Simulation summary

TaNi2 (P6/mmm); PBEsol; volume 13 Å³/atom [observed: TaNi2 (I4/mmm): volume = 13.23 Å³/atom (diffraction)]
W3Zn2CdMg6 (No. 69); HSE06; calculated band gap 0.0 eV
Rb2TeBr3Cl3 (No. 8); PBEsol; volume 32 Å³/atom
SrIrGe2 (No. 166); PBEsol; lowest optical phonon at the zone centre (negative if imaginary) 64.21 cm⁻¹; resistivity from phonons at 300 K (in the basal plane) 51.57 μΩ cm; resistivity from phonons at 300 K (along c) 288.1 μΩ cm; electron-phonon coupling constant λ 0.920; electrons' mean free path at 300 K 2.410 nm